Calculated properties

- Ca4K4AsP3 (space group No. 107): MACE-MPA-0 (machine-learned potential) E_f -0.81 eV/atom
- TiTe2 (space group R-3m), sheet, 2 layers: r2SCAN+D3(BJ) E_vac − E_F 4.95 eV [experiment: TiTe2 (1T-CdI2 type, P-3m1): work function = 5.5 eV ((001) face, very-low-energy electron diffraction)]